DFT results

formula, space group, system, functional, remark, result, lab value
YNbO4, P2/c, "(001) surface, 7.9 Å film", PBEsol, -, valence band maximum below the vacuum level 7.2 eV, -
HgMnO3, Pm-3m, -, PBE, -, unit-cell edge length a 3.810 Å, -
Sr2NF, -, "(11-20)-cut slab, slab thickness ca. 8 Å, Miller indices {110} in the underlying cubic lattice, Cl substitution at the outermost F positions", PBE+D3(BJ), -, valence band maximum below the vacuum level 2.4 eV, -
ordered Sn0.5Si0.5O2(010) slab, Cmmm, 9.7-Å-thick slab, PBE, -, valence band maximum below the vacuum level 6.9 eV, -
InBPAs, P3m1, "Ge_As, substitution level 1/9", PBEsol, -, unit-cell edge length a 3.691 Å; c 6.418 Å; average of the 3 shortest interatomic distances from the doping site 2.206 Å; change in average atomic volume -0.715 %, -
Al5InAs6(010) slab, Cm, 6.1-Å-thick slab, PET-OMAD-S (machine-learned potential), -, E_surf 0.8 J/m^2, -
ordered Ga0.8Al0.2P(100) slab, Imm2, 7.8-Å-thick slab, PBE, -, valence band maximum below the vacuum level 5.5 eV, -
InGaZnO4(11-20) slab, R3m, 8.3-Å-thick slab, PET-OMat-S (machine-learned potential), -, E_surf 1.0 J/m^2, -
C49 TiSi2(001) slab, Cmcm, 5.4-Å-thick slab, LDA, -, work function Φ 4.6 eV, TiSi2 (Fddd): work function 3.95 eV
CdSnSi2O7, C2, -, PBE+D3(BJ), -, harmonic average of the effective mass of holes over crystal directions 1.874 m₀, -
Pt, -, "B_i⁰, 27-atom simulation cell, with respect to the elemental phases", PBE, -, formation energy -0.1 eV, -
ordered Ge0.5Si0.5O2(001) slab, P2_1/c, 9.4-Å-thick slab, PBE, -, valence band maximum below the vacuum level 7.1 eV, -
GaAlN2, P3m1, "(11-20) surface, 9.4 Å film", LAK, -, valence band maximum below the vacuum level 6.1 eV, -
ordered Si0.5Sn0.5(0001) slab, P6_3/mmc, 6.9 Å thick hydrogen-passivated film, PBEsol, -, nucleus-to-nucleus film thickness excluding hydrogen atoms 4.012 Å; minimum pair distance r_min (H atoms omitted) 2.340 Å, -
Ag2InGaSe4(100) slab, I-4, 6.0-Å-thick slab, r2SCAN, -, valence band maximum below the vacuum level 5.8 eV, -
ordered Mg0.5Zn0.5O(010) slab, Cm, 8.1-Å-thick slab, HSE03, -, calculated E_gap 3.5 eV, Mg0.5Zn0.5O (alloy): band gap 4.5 eV (film)
K2Sb2HfS6, P-3, "(10-10) surface, 17.6 Å film", B3LYP+D3(BJ), -, calculated E_gap 2.7 eV, -
TaNbC, P3m1, "(11-20) surface, 9.3 Å film", r2SCAN, -, DOS within ~0.2 eV of E_F 0.531 states/eV per atom, -
cubic Cs3AlF6(110) slab, Fm-3m, 6.5-Å-thick slab, r2SCAN+rVV10, -, EA 0.9 eV, -
ordered Sc0.8In0.2N(110) slab, I4/mmm, 9.1-Å-thick slab, HSE03, -, valence band maximum below the vacuum level 4.2 eV, -
Sc2PCl3, P4/mmm, "Pb_Sc, substitution level 1/8", optB86b-vdW, doubtful: it includes the strain energy of another functional's geometry, substitutional energy 4.3 eV, -
ordered InAs0.5Sb0.5, P3m1, -, PBE0, -, calculated E_gap 0.7 eV, "InAs0.5Sb0.5 (alloy, zinc blende, F-43m): band gap 0.11 eV (film, 5 K, magneto-infrared transmission)"
ordered Cd0.5Zn0.5O(11-20) slab, R3m, 6.9-Å-thick slab, PBE, -, valence band maximum below the vacuum level 5.7 eV, -
AlBN2, P3m1, "Sc_Al (site 1 of 2), -2% biaxial strain in the (0001) plane (indexed on the ordered cell), 1 in 8", LDA, doubtful: it includes the strain energy of another functional's geometry, substitutional energy 1.4 eV, -
In6PN5(10-10) slab, P31m, 5.5-Å-thick slab, LDA, doubtful: it includes the strain energy of another functional's geometry, E_surf 1.5 J/m^2, -
KRbHfCl6, F-43m, -, SevenNet-0 (machine-learned potential), -, bulk modulus B_0 10 GPa, -
Fe4Co3Pd, Im-3m, "V_Co⁰, 32-atom simulation cell, with respect to the elemental phases", SevenNet-0 (machine-learned potential), -, formation energy 1.3 eV, -
double perovskite Ba2MgWO6, Fm-3m, "Cu_Mg, substitution level 1/4", PBEsol, -, total spin magnetic moment of the cell 0.999 μB; largest single-site spin moment (m_max) 0.606 μB, -
InGaAlAs3, -, "(010)-cut slab, t_film ≈ 10 Å, surface ∥ parent {100}_tet, P replacing the outermost As", HSE06@PBE, -, calculated E_gap 1.5 eV, -
CoCuAl2(110) slab, P4/mmm, 6.0-Å-thick slab, SevenNet-0 (machine-learned potential), -, E_surf 1.4 J/m^2, -
Ga2Ta3, P4/mbm, "(100) surface, 10.2 Å film", PET-OMAD-S (machine-learned potential), -, E_surf 2.8 J/m^2, -
HfZrSi2, Pmn21, "(100) surface, 7.5 Å film", PW91, doubtful: it includes the strain energy of another functional's geometry, E_surf 1.9 J/m^2, -